| crystal | symmetry | system | functional | result | measured |
|---|---|---|---|---|---|
| Li2NaF3 | Immm | - | PBE+D3(BJ) | hole mass (harmonic mean over directions) 2.316 m_e | - |
| Bh PtCo | P-6m2 | lattice fixed to that of CoAg | PBE | magnetic moment 1.1 μB/atom | unstrained PtCo (P4/mmm): net moment 1.2 μB/atom |
| Ba3SnTi2O9 | P4/mmm | - | HSE06 | calculated band gap 3.1 eV | - |
| ordered Sn0.5Ge0.5Te | R-3m | - | LDA | calculated smallest direct gap 0.195 eV | - |
| VKO2S | P4mm | - | PET-OMat-S (machine-learned potential) | volume 18 Å³/atom | - |
| KLaSn2O6 | P4/mmm | +3% uniaxial strain along [001] | PBEsol | lattice constant a 4.018 Å; lattice constant c 8.421 Å; density 6.245 g/cm³; mean distance to the nearest neighbour 2.198 Å; shortest distance from La to its first shell of neighbours 2.703 Å; longest distance from La to its first shell of neighbours 2.841 Å | - |
| pyrargyrite (silver thioantimonite) | R3c | at a pressure of 0.5 GPa | PBE | volume 23 Å³/atom | Ag3SbS3 (R3c) at ambient pressure: volume 21.91 Å³/atom (diffraction) |
| W3MoSe6Te2 | Pm | -1.6% biaxial strain in the (001) plane | PBE+D3(BJ) | lattice constant a 5.673 Å; lattice constant b 3.280 Å; lattice constant c 13.21 Å; density 9.302 g/cm³; mean distance to the nearest neighbour 2.556 Å; shortest distance from Se to its first shell of neighbours 2.523 Å | - |
| ordered Hg0.8Mg0.2Se0.2Te0.8 | I-4 | +0.75% [110] uniaxial strain | r2SCANh | calculated band gap 0.5 eV | - |
| VLiNBr | P-6m2 | at a pressure of 6 GPa | LDA | density of states within about 0.2 eV of the Fermi level 0.541 states/eV per atom; spin polarisation near the Fermi level -17.63 %; largest spin moment on one atom 0.673 μB | - |
| TiHfN | Cmmm | -3% equibiaxial strain in (100) | PET-MAD-S 1.6 (machine-learned potential) | energy relative to the unstrained cell 37.58 meV/atom; mean in-plane stress, positive in tension -15.32 GPa | - |
| HgBaS2 | R-3m | - | PBE | formation energy -1.2 eV/atom | - |